formula; symmetry; case; theory; remark; result; expt.
BiSbTe₂Br₂; Pm; -; MACE-MPA-0+D3(BJ) (machine-learned potential); -; "highest zone-centre vibration of the computed cell 172.4 cm⁻¹; energy of mixing from SbTeBr and BiTeBr in the P21/m structure 0.814 meV/atom"; -
barium yttrium lutetium oxide (Ba₂YLuO₅); P1; -; r2SCAN; -; "highest zone-centre vibration of the computed cell 650.9 cm⁻¹; energy of mixing from Ba2Lu2O5 and Ba2Y2O5 in the Ima2 structure 0.042 meV/atom"; -
InSb₃STeSe₄; Cm; -; rVV10; -; "highest zone-centre vibration of the computed cell 205.2 cm⁻¹; energy of mixing from InSb3STe5 and InSb3SSe5 in the Cm structure -0.048 meV/atom"; -
hafnium zirconium sulfide (HfZrS₄); P2/m; -; HSE06+D3(BJ); -; "highest zone-centre vibration of the computed cell 363.7 cm⁻¹; energy of mixing from HfS2 and ZrS2 in the R-3m structure 0.632 meV/atom"; -
aluminum selenide (AlSe₂); P1̄; -; rVV10; -; highest zone-centre vibration of the computed cell 431.6 cm⁻¹; -
barium strontium zirconium oxide (Ba₄Sr₂ZrO₈); I4/mmm; -; r2SCAN; -; "highest zone-centre vibration of the computed cell 554.6 cm⁻¹; energy of mixing from Sr6ZrO8 and Ba6ZrO8 in the Fm-3m structure 32.52 meV/atom"; -
Li3As; Fm-3m; -; PBEsol; -; highest zone-centre vibration of the computed cell 384.1 cm⁻¹; -
Mn₂NiPt₉ intermetallic; P3̄m1; -; r2SCAN; doubtful: the result may have an error that comes from the set-up or the analysis; highest zone-centre vibration of the computed cell 217.8 cm⁻¹; -
Cd₃ZnHgSe₃Te₂; Cm; -; PBEsol; -; "highest zone-centre vibration of the computed cell 201.2 cm⁻¹; energy of mixing from Cd3Zn2Se3Te2 and Cd3Hg2Se3Te2 in the Cm structure -0.732 meV/atom"; -
aluminum bismuth oxide (AlBiO₂); C2/m; -; MACE-MPA-0 (machine-learned potential); -; highest zone-centre vibration of the computed cell 587.5 cm⁻¹; -
SrCa₃N₂F₂; R3̄m; -; r2SCAN; -; "highest zone-centre vibration of the computed cell 518.1 cm⁻¹; energy of mixing from Sr2NF and Ca2NF in the Fd-3m structure 23.42 meV/atom"; -
Cd4Se3O; P-43m; -; r2SCAN; -; "highest zone-centre vibration of the computed cell 356.2 cm⁻¹; energy of mixing from CdSe and CdO in the F-43m structure 64.52 meV/atom"; -
TiRhCoNi intermetallic; Pmmm; -; MACE-MPA-0 (machine-learned potential); -; "highest zone-centre vibration of the computed cell 267.2 cm⁻¹; energy of mixing from TiRhCo2 and TiRhNi2 in the P4/mmm structure -0.626 meV/atom"; -
Ge₃Se₅O; P1; -; r2SCAN; -; "highest zone-centre vibration of the computed cell 766.5 cm⁻¹; energy of mixing from GeO2 and GeSe2 in the P3121 structure 53.46 meV/atom"; -
manganese platinum fluoride (MnPtF₆); R3̄; +3% uniaxial strain along [11-20], other dimensions held; PBEsol; -; "highest zone-centre vibration of the computed cell 545.5 cm⁻¹; largest spin moment on one atom 3.902 μB; energy relative to the unstrained cell 1.744 meV/atom; uniaxial stress, positive in tension 1.352 GPa"; -
BaCaI4; Cmmm; -; PBEsol; -; highest zone-centre vibration of the computed cell 179.6 cm⁻¹; -
TeSe₃O₁₂; P2; -; PBEsol; -; "highest zone-centre vibration of the computed cell 732.6 cm⁻¹; energy of mixing from TeO3 and SeO3 in the Pnna structure 8.471 meV/atom; hole mass (harmonic mean over directions) 2.158 m_e"; -
CdInPSe; R3m; -; MACE-MPA-0 (machine-learned potential); -; highest zone-centre vibration of the computed cell 310.4 cm⁻¹; -
In2Ga2AsP3; R3m; -; PBEsol; -; "highest zone-centre vibration of the computed cell 457.7 cm⁻¹; energy of mixing from InGaP2 and InGaAs2 in the R-3m structure 2.462 meV/atom"; -
cuprous chromite; Cmcm; +3% uniaxial strain along [100], other dimensions held; r2SCAN; -; "highest zone-centre vibration of the computed cell 721.7 cm⁻¹; largest spin moment on one atom 2.574 μB; energy relative to the unstrained cell 7.762 meV/atom; uniaxial stress, positive in tension 7.481 GPa"; CuCrO2 (R-3m): ordered moment = 2.8 μB (for Cr, give or take 0.2, the largest moment of an elliptical helix, at 5 K, by neutron diffraction, on a single crystal)
Sr₃SiO; Imma; -; LDA; -; highest zone-centre vibration of the computed cell 364.7 cm⁻¹; -
Ba2Ca2Zn2Bi3As; Cm; -; PBEsol; -; "highest zone-centre vibration of the computed cell 211.4 cm⁻¹; energy of mixing from BaCaZnBi2 and BaCaZnAs2 in the Cmc21 structure 26.2 meV/atom"; -
mercury zinc telluride (Hg₃ZnTe₄); Amm2; -; r2SCAN; -; highest zone-centre vibration of the computed cell 157.7 cm⁻¹; -
Mg₂Zn₂S₃Se; Cmm2; -; PET-OMAD-S (machine-learned potential); -; highest zone-centre vibration of the computed cell 342.6 cm⁻¹; -